Simulation summary

## amorphous HfO2 (6.7 F nm⁻²), etch step *HfF4 + *O + HF(g) + H2O(g) → *HfF4-F + *O-H + H2O(g) (HF splitting its H-F bond over HfF4 and O, with H2O as the proton's relay), bonded neighbors of one Hf in the initial state: O (1.96, 2.03, 2.03 Å), F (2.16, 2.18, 2.25, 2.43 Å), lateral cell area 1.19 nm²
RPBE//r2SCAN+rVV10 results
remark: not checked against measurements; a barrierless path may exist; a higher saddle may lie on the way; one patch of a glass that a learned potential made; one site of one small amorphous model; other bonds change too; the saddle covers only a later part of the step; the surface is metastable, as it has a lower form
overall barrier (largest rise from any state to a later one, desorption included): 0.24 eV

## rutile stannic oxide (No. 136), interstitial P atom (P_i)
r²SCAN results
remark: this charge state isn't settled
distance from the P atom to its nearest neighbour, O (charge +5): 1.53 Å
distance from the P atom to its nearest neighbour, O (charge +3): 1.59 Å

## epitaxial Ti strained to the in-plane lattice of W(100), θ = 1 ML
r2SCAN+rVV10 results
remark: the slab's magnetism may be an artefact
work function: 3.59 eV
shortest distance from the first layer to substrate W: 2.69 Å
Bader charge per atom of the first layer: 0.95 e
magnitude of the top layer's Hirshfeld spin moment per atom: 0.16 μB
top layer's d-band centre relative to the Fermi level: 0.90 eV

## In5Bi3 (I4/mcm), r2SCAN structure
LAK results
remark: without dispersion, so weakly bound layers or chains may lie too far apart
mean Fermi velocity: 6.49 ×10⁵ m/s

## 4H-silicon carbide, interstitial N atom (N_i), 4H polytype, charge +1, on the C site with 4 Si at 1.88 to 1.90 Å, atom: N with 1 C at 1.33 Å and 2 Si at 1.73 to 1.77 Å, part of the defect
HSE06 ΔSCF on r2SCAN geometries results
remark: such values missed their lab check
core-level N 1s binding-energy shift (relative to N on C's site at charge +1): -0.89 eV

## dissociation of adsorbed CH3CH2CH2 into adsorbed CH3CH2CH and adsorbed H on the Ru/Si-terminated (110) surface of CsCl-type RuSi
harmonic transition-state theory on r2SCAN+rVV10//rev-vdW-DF2 results
remark: the same calculation in rev-vdW-DF2 missed its lab check on barriers
log10 of the forward rate constant in s⁻¹ (200 °C): 6.9
log10 of the forward rate constant in s⁻¹ (300 °C): 7.9
log10 of the forward rate constant in s⁻¹ (400 °C): 8.6
log10 of the backward rate constant in s⁻¹ (300 °C, per site at unit coverages): 9.6

## erbium-doped Hf0.5Zr0.5O2 in the polar Pca2_1 phase, Er on 6.25% of cation sites with compensating V_O on 1.56% of O sites, (001) film with εxx = εyy = 0% in the film plane, one quasirandom Hf15Zr15Er2O63 supercell, monodomain, index 1 for the long axis, index 3 for the polarization direction relative to fluorite
r²SCAN results
remark: not checked against measurements
elastic constant C44: 85 GPa
elastic constant C55: 77 GPa
elastic constant C66: 114 GPa

## Bi substitutional at the S site of freestanding single-layer 2H-MoS2
r2SCAN+rVV10 results
remark: not checked against measurements
formation energy when neutral (from solid Bi and α-S): 2.60 eV

## ZrNi4Zn (No. 216)
r²SCAN results
lattice constant a: 6.711 Å
experimental value: a = 6.792 Å (powder, X-ray diffraction)

## gas-phase dissociative ionization e⁻ + SiMe2Ph → SiMe2 + Ph⁺ + 2 e⁻
r2SCAN-D4//ωB97X-D3(BJ) results
remark: not checked against measurements
thermochemical threshold energy at 0 K: 11.53 eV

## polar orthorhombic (Pca21) ZrO2 with Ge on 6.25% of the cation sites, (001) film at +1% biaxial strain, one quasi-random Zr30Ge2O64 cell, single domain, axis 1 the long one and 3 along the polarization as counted from fluorite
r2SCAN+rVV10 results
clamped-ion piezoelectric constant e33: 0.55 C/m²
internal-strain part of the piezoelectric constant e33: -2.62 C/m²
clamped-ion elastic constant C33: 424 GPa

## S at the asymmetric 52.2° grain boundary (3 -4 0)/(2 -11 10) (Σ75) in bcc Mo, lowest arrangement found, 1.34 solute atoms per nm²
r2SCAN + Landauer transport results
remark: this method missed its lab check on pure metals' clean boundaries
specific resistance added to the clean boundary's: 0.060 fΩ m²
specific resistance: 1.00 fΩ m²
mean electron reflection probability (incident from the (3 -4 0) grain): 54.5 %
mean electron reflection probability (incident from the (2 -11 10) grain): 53.8 %
Landauer conductance per area: 0.5396 ×10¹⁵ S/m²

## dissociative electron ionisation of an isolated WCl3 molecule giving neutral WCl2, Cl⁺ and 2 outgoing electrons
ωB97M-V//ωB97X-D3(BJ) results
remark: not checked against measurements; a ground state's spin is unsure
thermochemical threshold energy at 0 K: 17.44 eV

## methylated amorphous SiO2 (a model of SiOCH), with 2.8 Si-CH3 and 1.4 OH per nm², reaction C4H12NSi* + H2O → C4H13NOSi + H* at a full inhibitor layer of bis(dimethylamino)dimethylsilane (bound by SiMe2(NMe2)2 + H* → SiC4H12N* + C2H7N; 0.7 per nm²), 1.45 nm² cell, gas at 10 Pa
transition-state theory on r2SCAN+rVV10 results
remark: this method missed its lab check on layers' densities and losses; one patch of a glass that a learned potential made; the slab may have a lower form
log10 of the rate constant of desorption of the gaseous product in s⁻¹ (250 °C): 11.1
log10 of the reaction probability per collision (250 °C): -17.6

## gas-phase protolysis Pt(MeCp)(CH3)3 + CH3CH(CH3)OH → Pt(CH3CH(CH3)O)(MeCp)(CH3)2 + CH4
ωB97X-D3(BJ) results
activation entropy at 298 K and 1 bar (from separated reactants, singlet path): -201.3 J/(mol K)
zero-point contribution to the activation enthalpy (from separated reactants, singlet path): -8.6 kJ/mol

## gas-phase reaction HfI4 + SiH3NHSiH3 → Hf(N(SiH3)2)I3 + HI, second reactant: a molecular model of an imide bridge; surface modeled: silicon nitride
PW6B95-D3(BJ)//ωB97X-D3(BJ) results
remark: not checked against measurements; another of the model's groups binds in the highest saddle, which may lie too low
activation enthalpy at 298 K (from separated reactants, singlet path): 50.2 kJ/mol

## TiN(111), with a full layer of O in the places of the next N, after adsorbing 3.2 Cl per nm², 0.93 nm² slab cell
r2SCAN+rVV10 results
remark: a rebuilt layer, which a real surface needn't reach
mean Bader charge (added Cl bonded to 1 Ti): -0.54 e
mean Cl-Ti bond length (added Cl bonded to 1 Ti): 2.190 Å

## gas-phase dissociative ionization e⁻ + Co(MeCp)(CO)2 → Co(MeCp)(CO)⁺ + CO + 2 e⁻
r2SCAN-D4//ωB97X-D3(BJ) results
remark: not checked against measurements; the double hybrid and the other functionals disagree; a ground state's spin is unsure
thermochemical threshold energy at 0 K: 9.37 eV

## amorphous In-Ga oxide (In:Ga = 3:1), O atom (bonded to 3 In; 2.81 Å from the defect) at interstitial H (charge +1; as a hydroxyl; nearest metals In at 2.5 Å, In at 2.7 Å, In at 2.7 Å, In at 2.9 Å and In at 3.0 Å)
HSE06 on r2SCAN geometries results
remark: such values missed their lab check; a learned potential made the glass; includes a lasting rearrangement of the glass; the sign means little, as η is near 1
quadrupole coupling C_Q of ¹⁷O: 4.29 MHz

## amorphous Si30B8O72 (borosilicate glass, 4 B : 15 Si), reaction Si-O + HF → Si-F + H-O of one molecule with one Si-O bond, one typical bond, r = 1.63 Å, θ(Si–O–Si) = 124°, nearest neighbors of attacked Si: 4 O, of leaving O: 2 Si
r2SCAN+rVV10 results
remark: barely checked against measurements; the glass is a bond-switching model; probably about 0.2 eV too low, to judge by coupled cluster on molecules; the highest of 2 saddles
transition-state energy (relative to the free gas and the empty glass): 0.93 eV
activation barrier (from the molecule's lowest state beside the bond): 1.36 eV

## β-gallium(III) oxide, Fe substitutional on Ga (Fe_Ga), charge 0, spin 5/2, on the Ga site with 6 O at a mean 2.00 Å, about Cs symmetry, nucleus: O with 2 Ga at 1.83 Å and 1 Fe at 1.96 Å, 1.96 Å from the atom with the most spin
HSE results
principal ¹⁷O hyperfine value (smallest in size): -12.5 MHz
principal ¹⁷O hyperfine value (middle in size): -15.2 MHz
principal ¹⁷O hyperfine value (largest in size): -19.7 MHz
core-polarization part of the isotropic ¹⁷O hyperfine coupling: 2.65 MHz

## VN (vanadium mononitride) (No. 187), interstitial Al atom (Al_i)
r²SCAN results
remark: not checked against measurements; a structure wasn't relaxed in its final electronic state
solution energy (against bulk Al): 8.49 eV

## *AlHI2 → *AlI2 + *H on theta-CuAl2(001) (Al-terminated)
r2SCAN+rVV10//rev-vdW-DF2 results
remark: this method puts whole depositions too far uphill
reaction energy (each species adsorbed separately): 0.20 eV

## zinc-blende GaAs (F-43m), Hf on Ga's site
r²SCAN results
distance from the Hf atom to its nearest neighbour, As (charge +1): 2.57 Å
displacement of the Hf atom from the lattice site (charge +1): 0.13 Å
distance from the Hf atom to its nearest neighbour, As (charge 0): 2.56 Å
displacement of the Hf atom from the lattice site (charge 0): 0.03 Å

## a-InZnO (In:Zn = 5:1), O atom (bonded to 3 In; 2.97 Å from the defect) at interstitial H (charge -1; as H on metal; nearest metals In at 1.9 Å, In at 2.0 Å, In at 2.7 Å, In at 2.9 Å and In at 3.4 Å)
r²SCAN results
remark: such values missed their lab check; a learned potential made the glass; usually not the lowest form at this charge; includes a lasting rearrangement of the glass
quadrupole coupling C_Q of ¹⁷O: 4.62 MHz
field-gradient asymmetry η: 0.26

## gas-phase dissociation GaMe(OSiMe3)⁺ → Ga(OSiMe3)⁺ + CH3
ωB97M-V//ωB97X-D3(BJ) results
remark: not checked against measurements
dissociation energy at 0 K: 3.28 eV

## MgO (magnesia) (No. 225), vacancy–H defect pair (V_Mg–H_i), global-minimum configuration found for each charge state
DD-r2SCAN results
remark: not checked against measurements
relaxation volume (charge -1, Fermi level at the valence band top): 2.4 Å³
relaxation volume (charge -1, Fermi level at the conduction band bottom): -7.9 Å³
slope of the formation energy with tensile biaxial strain in the (001) plane (charge -1, Fermi level at the valence band top, minimum over orientations): -80 meV/%
slope of the formation energy with tensile biaxial strain in the (001) plane (charge -1, Fermi level at the valence band top, maximum over orientations): -18 meV/%
slope of the formation energy with tensile strain under uniaxial stress along [110] (charge -1, Fermi level at the valence band top, minimum over orientations): -37 meV/%
slope of the formation energy with tensile strain under uniaxial stress along [110] (charge -1, Fermi level at the valence band top, maximum over orientations): -8 meV/%

## non-polar orthorhombic (Pbcn) HfO2 with La on 12.5% of the cation sites and F on 6.25% of the anion sites, stress-free, one quasi-random Hf28La4O60F4 cell
r2SCAN+rVV10 results
remark: not checked against measurements
energy relative to the polar Pca21 phase: 39.1 meV per formula unit

## single Cl-for-O substitution in an amorphous oxide with cation composition In:Ga:Zn = 1:1:2, on the O site with neighbors Zn (1.93 Å), Zn (2.01 Å), In (2.08 Å) and Zn (2.11 Å) in the pristine host
HSE06 (relaxed in HSE06) results
remark: a learned potential made the glass; not checked against measurements; one site in one model; the ion has left its site, so it's more like an interstitial near a neutral vacancy
transition level below conduction band (+1/-1): -0.28 eV

## BN (F-43m), C on N's site
HSE results
remark: not checked against measurements
zero phonon line (electron capture at charge 0): 4.73 eV
relaxation energy (electron capture at charge 0): 0.70 eV
mean phonon energy (electron capture at charge 0): 138 meV
lower bound on the Huang Rhys factor (electron capture at charge 0): 5.0
classical barrier to nonradiative capture (electron capture at charge 0): 5.85 eV
emission peak if radiative (electron capture at charge 0): 4.03 eV

## a-InGaO (In:Ga = 1:2), O atom (bonded to 2 In and 2 Ga; 3.98 Å from the defect) at interstitial H (charge -1; as H on metal; nearest metals Ga at 1.8 Å, In at 1.9 Å, In at 2.7 Å, Ga at 2.9 Å and Ga at 3.4 Å)
r²SCAN results
remark: such values missed their lab check; a learned potential made the glass; usually not the lowest form at this charge
quadrupole coupling C_Q of ¹⁷O: 1.79 MHz
field-gradient asymmetry η: 0.55

## amorphous Ta2O5 with 4.7 OH/nm², reaction [C4H9O3P]H* + MoCl5 → [C4H9O3P]MoCl4* + HCl at a full inhibitor layer of butylphosphonic acid (bound by BuPO3H2 + OH* → PC4H10O3* + H2O; 4.7 per nm²), in-plane cell area 1.27 nm²
r2SCAN+rVV10 results
remark: an unconfirmed saddle; one patch of a glass that a learned potential made; the slab has a lower form
reacting H-Cl distance at the transition state: 1.48 Å
reacting Mo-O distance at the transition state: 2.04 Å
reacting O-H distance at the transition state: 1.35 Å
reacting Mo-Cl distance at the transition state: 2.57 Å